DFT results

Compound	Symmetry	Case	Theory	Remark	Result	expt.
Al₅InAs₄Sb₂	P3m1	-	mTASK	doubtful	me* 0.23 m_0	-
SrIrGe2	R-3m	+2.25% biaxial strain in the (0001) plane, other dimensions held	HSE12s	-	lowest q = 0 optical phonon frequency ν_opt (minus sign if imaginary) 17.03 cm-1	-
AuAsS	Pnma	-	r²SCAN	-	electronic density of states near the Fermi level (within about 0.4 eV) 0.103 states/eV per atom	-
Al₆Ga₃ZrHf₂	Fmmm	biaxially strained by +1.6% in the (001) plane	HSE06	without LO-TO splitting	highest Γ-point phonon frequency 312 cm-1	-
LaCuMnGe2	I-4m2	-	HSE06	doubtful	heat of formation -0.62 eV/atom	-
WCu5	P-62m	on the lattice of WRu5	GGA-PBEsol	-	ρab (phonon-limited, 300 K) 38.16 micro-ohm cm; ρph(300 K) along c 43.32 micro-ohm cm; e-ph coupling constant 0.218; conduction-electron mean free path at 300 K 6.855 nm	-
Ga₂AuCu₃Ca₄	Cm	-	r²SCAN+SOC	-	cell volume per atom 21.1 Å3/atom	-
Mg2Hg3SeTe4	R3m	on the lattice of Mg2Hg3STe4	r²SCANh	-	calculated bandgap 0.50 eV	-
CuRhTiSi₂	I4̄m2	-	GGA-PBEsol	-	cell volume per atom 13.8 Å3/atom	-
In3AlAs3Sb	Pmm2	-	r²SCAN0	-	calculated Eg (direct) 1.673 eV	-
Ca₂NaSbO	P4/mmm	-	r²SCAN	-	me* 0.19 m_0	-
TiSiC₂	P4̄m2	-	BEEF-vdW	-	bulk modulus B0 177 GPa	-
hcp aluminum	-	+1.6% uniaxial deformation along [0001], cell otherwise fixed	EAM (force field)	without LO-TO splitting	highest Γ-point phonon frequency 276 cm-1	-
HgMgZnS3	Cm	-	GGA-PBEsol	-	Hill shear modulus 19.90 GPa; E_VRH 54.03 GPa; highest Γ-point phonon frequency of the simulation cell 355.0 cm-1; formation energy referenced to the R3m phases of HgZn₂S₃ and HgMg₂S₃ 5.420 meV atom⁻¹; νH 0.358; longitudinal acoustic velocity (polycrystalline average) 4.328 km/s	-
BiMgCaSrSb	Cmc2₁	-	GGA-PBEsol	-	θD from elastic constants 226.0 K	-
rutile TiO2	P42/mnm	-	HISS	-	lowest q = 0 optical phonon frequency ν_opt (minus sign if imaginary) 108.5 cm-1	-
VCu₂RbS₄	Ama2	[100]–[010] shear strain: +2.25%	HSE06	-	calculated Eg (direct) 2.271 eV; total energy per atom referenced to zero strain 0.223 meV atom⁻¹; shear stress τ 0.137 GPa	unstrained VCu2RbS4 (Ama2): band gap = 1.45 eV (optical measurement)
ordered Cs₀.₅Rb₀.₅InO₂	I4̄	-	MACE-MPA-0 (machine-learned potential)	-	bulk modulus B0 40 GPa	-
MoVC	P21/m	-	r²SCAN	-	ρ 7.546 g/cm3; avg. NN distance rNN 2.047 Å; lattice constant a 4.562 Å; length of lattice vector b 2.974 Å; c lattice constant 5.156 Å; lattice angle β of the conventional cell 90.29 °	-
CdZn5S3Se3	P3m1	-	GGA-PBEsol	-	cell volume per atom 21.6 Å3/atom	-
Pt₅Cr	P4/mmm	-	MS-B86bl	-	electronic density of states near the Fermi level (within about 0.2 eV) 1.229 states/eV per atom; DOS spin polarization near EF 16.30 %; largest atomic spin magnetic moment 2.653 μB	-
NbAsP	C2/m	-	r²SCAN	without LO-TO splitting	highest Γ-point phonon frequency 375 cm-1	-
Al₂GaP₂Sb	I4̄m2	at p = 4 GPa	HSE12	-	calculated Eg (direct) 1.945 eV	-
scheelite-type yttrium orthovanadate	I4₁/a	+2% uniaxial deformation along [001], cell otherwise fixed	PET-OMat-S (machine-learned potential)	-	total energy per atom referenced to zero strain 2.695 meV atom⁻¹; uniaxial tensile stress (negative in compression) 3.467 GPa	-
Al₅CuAg₄	P4/mmm	-	PET-OMat-S (machine-learned potential)	without LO-TO splitting	highest Γ-point phonon frequency 239 cm-1	-
Cd₂Rh₃Sb	P3̄m1	-	GGA-PBEsol	without LO-TO splitting	highest Γ-point phonon frequency 199 cm-1	-
black orthorhombic cesium lead triiodide	-	uniaxial strain ∥ [100]: -2.4%	HSE06	-	calculated bandgap 3.20 eV	-
Pt₃CoSi₈	Cmmm	-	r²SCAN	-	heat of formation -0.44 eV/atom	-
SiGe₂S₆	Fdd2	-	LDA	doubtful: it includes the strain energy of another functional's geometry	heat of formation -0.50 eV/atom	-
PbBaBO₃Br	P3	biaxially strained by +2.4% in the (0001) plane	HSE06+BSE	-	binding energy E_bind of the lowest momentum-direct exciton 1.027 eV; energy of the first bright exciton 4.271 eV; refractive index at 589 nm including excitonic effects 1.999	-
PtV	Pm3̄m	same cell size and shape as VRu	HSE06	-	magnetization M 1.45 μB per atom	-
CdHg2ZnTe4	Pm	-	PET-OMAD-S+D3(BJ) (machine-learned potential)	-	isotropic aggregate VS 1.380 km/s; θD from elastic constants 146.7 K	-